Calculated properties

HfVSeTe3 [Pm] | r²SCAN+rVV10 | volume: 27 Å³ per atom
CsUF6 [R-3] | LDA+U | volume: 17 Å³ per atom [experiment: volume = 19.58 Å³/atom (diffraction)]
trigonal Co2Pt7 [P-31m] | HSE06 | volume: 15 Å³ per atom
NbWMoS6 [P3m1] | rev-vdW-DF2 | volume: 18 Å³ per atom
TaNb3Mo3Al [R3] | MACE-MPA-0 (machine-learned potential) | volume: 17 Å³ per atom
In2Al2PAs3 [Cmmm] | PET-MAD-S 1.6 (machine-learned potential) | volume: 20 Å³ per atom
InGa3Al4As8 [C2], at 3 GPa | HSE06 | volume: 23 Å³ per atom
orthorhombic ScAl2N3 [Amm2] | HSE06 | volume: 11 Å³ per atom